crystal, space group, system, method, result, measured
hexagonal Fe-Co compound FeCo (11-20), "P-6m2, hexagonal", 4.8 Å thick, EAM (force field), surface energy γ 2.0 J m⁻², -
InS, R3m, "sheet, 2 layers", PET-MAD-S 1.6+D3(BJ) (machine-learned potential), cleaving energy 0.3 J m⁻², -
trigonal Cu2AlGaS4 (copper aluminum gallium sulfide), "P-3m1, trigonal", "neutral vacant gallium site, supercell size: 32 atoms", PBE, average nearest-neighbor outward relaxation at the defect site 0.033 Å; largest host-atom relaxation distance 0.427 Å, -
MoSe2 (molybdenum selenide), -, "selenium-site phosphorus in a sheet, x_P = 4.17%", HSE03, computed largest gap near EF 1.554 eV; computed HOMO-LUMO gap 0.212 eV; maximum atom-resolved spin moment 0.212 μB, -
orthorhombic Ga1 Li1 S1 Se1 (100), "Pmn2_1, orthorhombic", 5.8 Å thick, PBEsol, computed smallest direct gap 2.048 eV, -
monoclinic SnPtS4 (tin platinum sulfide), "C2/m, monoclinic", -, PBE+D3(BJ), mean interlayer distance 5.424 Å, -
rock-salt LiCl (001), -, 7.6 Å thick, PBE+D3(BJ), computed smallest direct gap 6.515 eV, "bulk LiCl (NaCl structure, Fm-3m): band gap = 9.4 eV"
triclinic B6 Ba3 Ge1 O16 Sn1, "P1, triclinic", -, PBEsol, enthalpy of mixing ΔH_mix from the P-1 end members Ba3B6Ge2O16 and Ba3B6Sn2O16 7.257 meV/atom, -
orthorhombic Ta-W-Mo compound TaW2Mo3 (010), "Cmm2, orthorhombic", 6.7 Å thick, PBEsol, average nearest-neighbor distance 2.683 Å; separation of the film's two opposite outermost atomic planes 4.672 Å; shortest nearest-neighbor distance 2.641 Å, -
ferroelectric orthorhombic ZrO2, -, "neutral vacant oxygen site (4-fold site), supercell size: 24 atoms", HSE06@PBE, computed largest gap near EF 3.269 eV; computed HOMO-LUMO gap 1.951 eV, undoped ZrO2 (phase not stated): band gap = 5.8 eV
TlInS2-II, "R-3m, rhombohedral", -, PBEsol, computed largest gap near EF 0.390 eV; computed HOMO-LUMO gap 0.390 eV, "TlInS2 (monoclinic layered, C2/c): band gap = 2.23 eV (300 K, optical measurements)"
tetragonal LaAlTe3 (lanthanum aluminum telluride), "I-4m2, tetragonal", "lanthanum-site barium, 1 in every 5 substituted", PBEsol, "lattice parameter a 4.422 Å; lattice parameter c 18.92 Å; doped-site bond distance d_avg, averaged over the 6 nearest neighbours 3.316 Å; per-atom volume change ΔV/V0 2.407 %", -